Simulation summary

Cu6SeS2 (space group P4_12_12)
functional: DFT (r2SCAN)
volume: 15.2 Å³/atom

Sc2GeO5 (space group Pnma)
functional: hybrid DFT (HSE06)
volume: 10.7 Å³/atom
experimental value: Sc2GeO5 (C2/c): volume 12.69 Å³/atom (diffraction)

Ni3IrO4 (space group Pm-3m)
functional: DFT (r2SCAN)
volume: 9.8 Å³/atom

Au8WTcSb6F48 (space group P-1)
functional: r2SCAN+rVV10
volume: 14.8 Å³/atom

Co8(HPO2Cl)(H2PO2)7Cl8·8H2O (space group P1)
functional: r2SCAN+U+rVV10
volume: 11.8 Å³/atom

Ga3O3N (space group R-3m)
functional: DFT (r2SCAN)
volume: 10.3 Å³/atom

BaLaY4O8 (space group Amm2)
functional: DFT (r2SCAN)
volume: 15.2 Å³/atom

TaAgAl (space group P2/m)
functional: DFT (r2SCAN)
volume: 16.8 Å³/atom

Mn3Si5 (space group P-4n2)
functional: DFT (r2SCAN)
volume: 11.9 Å³/atom

Sr2MgP2 (space group Cmc21)
functional: LAK
volume: 27.2 Å³/atom

Co3Rh4Ge (space group I4/mmm)
functional: DFT (r2SCAN)
volume: 13.1 Å³/atom

CrTiN2 (space group I4_1/amd)
functional: revTPSS
volume: 9.1 Å³/atom